{"compound": "Cd3MgS4", "space_group": "R3m", "method": "r²SCAN", "volume [Å³/atom]": 24.7}
{"compound": "FeB-type ZrGe", "method": "r²SCAN", "volume [Å³/atom]": 18.8}
{"compound": "cubic Ir1 Mg1 Ti1 Zn1", "space_group": "F-43m", "method": "PBEsol", "volume [Å³/atom]": 14.9}
{"compound": "hexagonal Ga2 Sc1", "space_group": "P6/mmm", "method": "r²SCAN", "volume [Å³/atom]": 17.6, "measured": "Ga2 Sc1 (Imma): volume 18.06 Å³/atom (diffraction)"}